Compound; Space group; Case; experimental value; Method; Remark; Bulk modulus B [GPa]
PbGe; F-43m; at 4 GPa; -; PET-OMat-S (machine-learned potential); -; 53
W3Ni; No. 221; -; -; PBEsol; -; 296
PbMgSSe; No. 123; -; -; PBEsol; -; 61
TiNb2N3; No. 164; -; -; PET-OMat-S (machine-learned potential); -; 270
Zn6As3P; No. 166; -; -; PET-MAD-S 1.6 (machine-learned potential); -; 70
Ta2WMoC4; Amm2; -; -; PBEsol; -; 344
Fe3Pb2; R-3m; -; -; EAM (force field); -; 83
Cd4Hg2SSe5; No. 156; -; -; PBE+D3; -; 49
Hf2Rh; No. 140; -; -; PET-MAD-S 1.6 (machine-learned potential); -; 130
TiSiO4; No. 216; -; -; PBE+U; -; 106
rock-salt YS; Fm-3m; -; bulk modulus 93 GPa (powder, high-pressure energy-dispersive XRD); PBEsol; -; 105
ZrGeO4; No. 119; -; ZrGeO4 (I41/a): bulk modulus 238 GPa; LDA; -; 192
SrMnO3; Pm-3m; -; SrMnO3 (6-layer polytype, P63/mmc): bulk modulus 143.7 GPa (powder, synchrotron XRD in diamond anvil cell); PBEsol; -; 190
Ag; -; -; bulk modulus 100.7 GPa (fcc); PBE; -; 92
fluorite-type MgF2; -; -; MgF2 (rutile, P42/mnm): bulk modulus 97.1 GPa (single crystal, 298 K, isothermal, high-pressure X-ray diffraction); RPBE; -; 95
PdFe; No. 123; at the lattice parameters of NiFe; -; CHGNet 0.3.0 (machine-learned potential); -; 485
trigonal Se; P3121; -; bulk modulus 7.9 GPa (298 K, isothermal, crystalline); optB88-vdW; doubtful: it relaxed to a cell whose proportions differ from the given one's by over 8%; 31
Sn2GeC; No. 115; -; -; PET-MAD-S 1.6 (machine-learned potential); -; 80
α-Mg3Bi2; P-3m1; -; bulk modulus 37 GPa (trigonal CaAl2Si2-type, 300 K, equation of state fit to powder XRD); PBE; -; 37
InAl2P3; P3m1; -; -; PBE; -; 74
B3 ZnO; -; -; ZnO (P63mc): bulk modulus 141.4 GPa; PBEsol+U; -; 152
BaHfS3; I4/mcm; -; -; PBEsol; -; 80
CoNiB2; P4/mmm; -; -; MACE-MPA-0 (machine-learned potential); -; 364
Au; -; -; bulk modulus 169 GPa (298 K); PBE; -; 141